First-principles data

KBrF4 (space group I4/mcm), Na substituting for K, 1 in 4 by SevenNet-0+D3(BJ) (machine-learned potential) → ΔE_sub 0.56 eV
rhombohedral MnTiF6 (space group R-3), neutral Ti interstitial (Ti(i)), 32-atom host supercell by r2SCAN → total spin moment ms of the cell 24 μ_B, maximum atom-resolved spin moment 4.400 μ_B
Pd2Ga2Al, (10-10) surface slab, ≈11-Å-thick layer, indices in the ordered crystal's lattice basis by WC → D(E) averaged from about 0.2 eV below to about 0.2 eV above EF 0.395 states/eV per atom
tetragonal Ru2CoNi2Al5 (space group P4/mmm), neutral Al-on-Ni antisite defect (Al(Ni)), 40-atom supercell, referenced to the pure elements by PBEsol (remark: doubtful) → E_form 1.51 eV
monoclinic W5Ag2 (space group C2/m), (110) slab, thickness t = 8.7 Å by r2SCAN → work function φ 4.57 eV
triclinic HgVO3 (space group P-1) by rev-vdW-DF2 → ΔEf -1.85 eV atom⁻¹
InGa4P5 (space group R3m) by MACE-MPA-0+D3(BJ) (machine-learned potential) → stiffness matrix element C44 32.98 GPa, polycrystalline Poisson's ratio ν (Hill average) 0.294, hardness (Vickers, empirical estimate) 5.748 GPa, longitudinal wave speed cL in a polycrystal 5.533 km/s, polycrystalline transverse sound velocity 2.987 km/s, Debye temperature from elastic constants 357.8 K
wurtzite CdO, (11-20) slab, thickness t = 5.4 Å by PBEsol → mean nearest-neighbour distance 2.129 Å, distance between the top and bottom atomic planes of the slab 3.687 Å, shortest interatomic distance d_min 2.101 Å
ScFe4P2 (space group P42/mnm) by HSE06 → total magnetic moment per atom 1.46 μB per atom
cubic CrAsTe (space group P213), (001) slab, thickness t = 9.4 Å by PET-OMat-S (machine-learned potential) → surface formation energy 0.59 J/m^2
titanite-type CaGe2O5 (space group C2/c), Co substitutional on Ge (Co(Ge)) (6-fold site), 1 in every 8 substituted by DD-RSH-CAM (remark: doubtful: the cells may differ in a second way, such as a distortion that only some of them made, so their differences needn't come from the stated change) → computed largest energy gap near the Fermi level 3.977 eV
triclinic Y6RuI10 (space group P-1), neutral I interstitial (I(i)), 34-atom host supercell by GW (G₀W₀@r²SCAN) → computed largest energy gap near the Fermi level 0.952 eV
rhombohedral NbIr3 (space group R-3m) by r2SCAN → atomic volume 14.8 A^3/atom; vs measured: NbIr3 (Pm-3m): volume = 14.72 Å³/atom (diffraction)
monoclinic RhPt2Cu8 (space group C2/m) by HISS → D(E) averaged from about 0.4 eV below to about 0.4 eV above EF 0.230 states/eV per atom
La4SnPTe2 (space group P2/m), neutral P-on-Te antisite (site 2 of 2), 32-atom cell by r2SCAN → average nearest-neighbor outward relaxation at the defect site -0.165 Å, largest displacement of a host atom 0.177 Å
orthorhombic GdYSc2O6 (space group Pmn21) by optB88-vdW+U → computed bandgap energy 4.46 eV
Au3In3BiSb2 (space group P3m1), (11-20) surface, 9.3 Å film by HSE06 → computed bandgap energy 0.00 eV
AlB2, (10-11) surface slab, thickness of about 10 Å, with substitution of the outermost Al by Ti by r2SCAN → D(E) averaged from about 0.2 eV below to about 0.2 eV above EF 0.353 states/eV per atom
tetragonal GaGe2Bi (space group I-42d), Sb substitutional on Ge (Sb(Ge)), 1 in every 16 substituted by r2SCAN → length of lattice vector a 6.068 Å, c 12.17 Å, mean dopant-site bond length (CN = 4) 2.808 Å, per-atom volume change ΔV/V0 1.903 %
rhombohedral CdCl2 (space group R-3m), isolated sheet, thickness of 5 layers by r²SCAN+D3(BJ) → computed bandgap energy 4.25 eV; vs measured: bulk CdCl2 (R-3m): band gap = 6.4 eV (single crystal, near-normal-incidence reflectance)
monoclinic PdNb2Se6 (space group C2/m), neutral Se monovacancy (V(Se)) (site 1 of 3), 45-atom supercell, referenced to the pure elements by TM (remark: doubtful: it includes the strain energy of another functional's geometry) → E_form 2.72 eV
Zr4FeAg (space group P4/mcc), (101) surface, 8.4 Å film by HSE06 (remark: doubtful: it includes the strain energy of another functional's geometry) → surface formation energy 1.67 J/m^2
monoclinic Ba5CaO6 (space group C2/m) by r2SCAN (remark: doubtful) → hole eff. mass (directional harmonic avg.) 1.045 m₀
tetragonal Ba2SrCa (space group P4mm), neutral Ba-on-Ca antisite defect (Ba(Ca)), 32-atom supercell, referenced to the pure elements by LDA (remark: doubtful: it includes the strain energy of another functional's geometry) → E_form -0.30 eV